MnGeO3 [R3c], at 10 GPa | HSEsol (remark: not the ground state) | net moment: 1.00 μB/atom
Pb2RuSnO6 [I4/m, #87] | DFT-r2SCAN | net moment: 0.20 μB/atom
CdI2-type FeCl2, -3% biaxial strain in the (0001) plane | rev-vdW-DF2 | net moment: 1.33 μB/atom; vs observed: unstrained FeCl2 (R-3m): saturation moment per atom = 1.467 μB (single crystal, in a saturating field, 4.2 K, saturation magnetisation above the metamagnetic transition)
Sn2V4C3Ge3 [P3m1, #156], on the lattice of Sn2Si4C3Ge3 | rev-vdW-DF2 | net moment: 0.44 μB/atom
Sr2HfRuO6 [I4/m, #87], -1% biaxial strain in the (001) plane | DFT-PBEsol | net moment: 0.20 μB/atom
WVS3Te [P3m1, #156] | DFT (LDA) | net moment: 0.00 μB/atom
Ba2AsVO6 [P4/mmm, #123], on the lattice of Ba2SbVO6 | DFT-PBE | net moment: 0.01 μB/atom
B2 TiCu | DFT-PBEsol | net moment: 0.43 μB/atom
CdVO3 [Cmcm, #63], started as Cmcm | revTPSS | net moment: 0.20 μB/atom; vs observed: CdVO3 (Pnma): net moment = 0.2 μB/atom (roughly, at 2 K, by SQUID magnetometry, on a polycrystal)
MnBO3 [R-3, #148] | LAK | net moment: 0.20 μB/atom
LiNiP2O7 [C2], -0.8% biaxial strain in the (100) plane | DFT-r2SCAN | net moment: 0.09 μB/atom
TiNbO4 [Pca2_1, #29], -1.2% biaxial strain in the (100) plane | DFT-PBEsol | net moment: 0.11 μB/atom
FeNiGeO4 [Pnma, #62] | DFT-r2SCAN | net moment: 0.00 μB/atom
Li4RuCo3O8 [R-3m, #166] | DFT-PBE | net moment: 0.06 μB/atom
Mo3IrO8 [R-3, #148], -1.6% biaxial strain in the (0001) plane | DFT (LDA) | net moment: 0.25 μB/atom
VHf2Se6 [P-3m1, #164] | DFT-PBEsol | net moment: 0.12 μB/atom
CsMn2P2 [I4/mmm], -0.75% biaxial strain in the (110) plane | DFT-PBE | net moment: 0.73 μB/atom
VCuCl2F [C2/m, #12], at 4.5 GPa | DFT-PBEsol (remark: doubtful: it relaxed to a cell whose proportions differ from the given one's by over 8%) | net moment: 0.00 μB/atom
Sc2FeAl3 [R-3m, #166], on the lattice of Lu2FeAl3 | optB88-vdW | net moment: 0.28 μB/atom
NbWCo6 [P-6m2, #187], spins alternating (0001) planes | DFT-PBEsol | net moment: 0.00 μB/atom
FeCo2B [Pnma, #62] | DFT-PBE | net moment: 1.13 μB/atom
GdSb [I4/mmm, #139] | DFT-PBE | net moment: 0.00 μB/atom
CrGaO3 [R32, #155], +2.25% biaxial strain in the (0001) plane | DFT-PBE | net moment: 0.00 μB/atom
Ni3O2F4 [Pmn2_1, #31] | DFT-PBE (remark: not the ground state) | net moment: 0.45 μB/atom
CoFe [Imma, #74] | DFT-PBEsol | net moment: 1.85 μB/atom; vs observed: CoFe (Pm-3m): saturation moment per atom = 2.42 μB (ordered alloy)
BVS4 [Cmmm, #65], at 15 GPa | DFT-PBEsol | net moment: 0.02 μB/atom
AsVSe4 [P-6m2, #187], on the lattice of SbVSe4 | DFT (LDA) | net moment: 0.14 μB/atom
lepidocrocite (HFeO2) [Cmcm, #63] | WC (remark: not the ground state) | net moment: 1.05 μB/atom
HfMoTiO6 [P3m1, #156] | DFT-PBEsol | net moment: 0.22 μB/atom
MnRuPtPd [Pmmm, #47], on the lattice of MnFePtPd | DFT-PBE (remark: doubtful) | net moment: 0.67 μB/atom
Fe2CoMn [P4/mmm] | DFT-PBEsol (remark: doubtful) | net moment: 0.82 μB/atom
MgCu3O4 [Amm2, #38] | DFT-PBEsol | net moment: 0.13 μB/atom